Computed values

| crystal | space group | system | functional | result | experimental value |
|---|---|---|---|---|---|
| Co5PtCu | I4mm | on the lattice of Co5NiCu | DFT-PBEsol | D(E) averaged from about 0.2 eV below to about 0.2 eV above EF 0.962 states/eV per atom; spin polarization near the Fermi level -59.85 %; largest on-site spin moment 1.633 μ_B | - |
| Ca5Au4Al | P4/mmm | - | SevenNet-0 (machine-learned potential) | atomic volume 24.8 Å³/atom | - |
| Mo₅W₄Ta | P4/mmm | - | EAM (force field) | bulk modulus B 280 GPa | - |
| COS | R3m | - | DD-r2SCANH | calculated energy band gap 8.58 eV | - |
| SnBa₃Te₃S | Cm | - | PET-OMAD-S (machine-learned potential) | enthalpy of formation -1.41 eV/atom | - |
| GaYF₆ | Fm3̄m | - | DFT-r2SCAN | atomic volume 16.7 Å³/atom | - |
| Al₇P₅Sb₂ | R3m | - | optB88-vdW | atomic volume 23.2 Å³/atom | - |
| pyrite-type Bi₂Pt | Pa3̄ | - | HSEsol | calculated energy band gap 0.00 eV | band gap = 0 eV (a metal, no gap) |